DFT results

Zr2CSi (Pmmn), at 3 GPa / PET-OMat-S (machine-learned potential) / mean atomic volume: 15.9 Å³ per atom
Ti2VHfO8 (Cmm2, No. 35), +0.5% biaxial strain in the (100) plane / LAK / magnetic moment per atom: 0.08 μ_B/atom
NaCl-type CaS / DFT-LDA / mean atomic volume: 21.6 Å³ per atom [experimental value: volume 23.03 Å³/atom (diffraction)]
In2PAs (P3m1, No. 156) / DFT (PBE) / cell length a: 4.284 angstrom / c: 14.08 angstrom / crystal density: 4.977 g/cm3 / mean nearest-neighbour distance: 2.615 angstrom
MgSiN2 (R-3m, No. 166) / MACE-MPA-0+D3(BJ) (machine-learned potential) / formation enthalpy: -1.15 eV atom⁻¹
fcc Pt / DFT (PBEsol) / crystal density: 21.44 g/cm3 / mean nearest-neighbour distance: 2.775 angstrom / cell length a: 3.924 angstrom / average distance from the Pt site to its 12 nearest neighbors: 2.775 angstrom [experimental value: density 21450 kg/m³, or 21.45 g/cm³ (cubic, 293 K), a = 3.92 Å (cubic)]
LiSbF2Br2 (Pmn21, No. 31) / PBE+D3(BJ) / formation enthalpy: -1.80 eV atom⁻¹
Cr4Co8Ga3Al (R-3m) / DFT (PBE) / mean atomic volume: 11.7 Å³ per atom
cubic perovskite ZrCaO3 / DFT (PBE) / mean atomic volume: 14.2 Å³ per atom [experimental value: volume 12.99 Å³/atom (diffraction)]
WPI, atomically thin sheet / WC / density of states within about 0.2 eV of the Fermi energy: 0.582 states/eV per atom
ScFeO3 (R32, No. 155) / DFT (PBEsol) (remark: not the ground state) / formation enthalpy: -2.33 eV atom⁻¹
PtCo2Ge (Fm-3m, No. 225) / DFT (PBEsol) / density of states within about 0.2 eV of the Fermi energy: 1.223 states/eV per atom / average vF: 2.458 10⁵ m/s / degree of spin polarisation around EF: -60.03 % / maximum local spin moment: 1.207 μ_B